Computed values

## Ca2FeO3 in Immm, on the lattice of Sr2FeO3
GGA-PBEsol results
remark: without LO-TO splitting
highest Γ-point phonon frequency: 576 cm-1

## Al4SeS3 in Cm
HSE06+D3(BJ) results
remark: without LO-TO splitting
highest Γ-point phonon frequency: 508 cm-1

## CaBi2SnO6 in R3
MACE-MPA-0 (machine-learned potential) results
remark: without LO-TO splitting
highest Γ-point phonon frequency: 547 cm-1

## KLi2Sb in Fm-3m
SevenNet-l3i5 (machine-learned potential) results
remark: without LO-TO splitting
highest Γ-point phonon frequency: 210 cm-1

## SrAgBi in P6_3mc
GAM results
remark: doubtful: it relaxed to a cell whose proportions differ from the given one's by over 8%; without LO-TO splitting
highest Γ-point phonon frequency: 122 cm-1

## rhombohedral perovskite potassium niobate, -2% biaxial strain in the (0001) plane
GGA-PBEsol results
remark: without LO-TO splitting
highest Γ-point phonon frequency: 595 cm-1
experiment: unstrained KNbO3 (R3m): highest zone-centre phonon 600 cm⁻¹ (A1(TO) frequency)

## HgZnTe2 in I-42d, at 4.5 GPa
HSE results
remark: without LO-TO splitting
highest Γ-point phonon frequency: 208 cm-1

## Na6AgAuO2 in P-6m2
SevenNet-0 (machine-learned potential) results
remark: without LO-TO splitting
highest Γ-point phonon frequency: 487 cm-1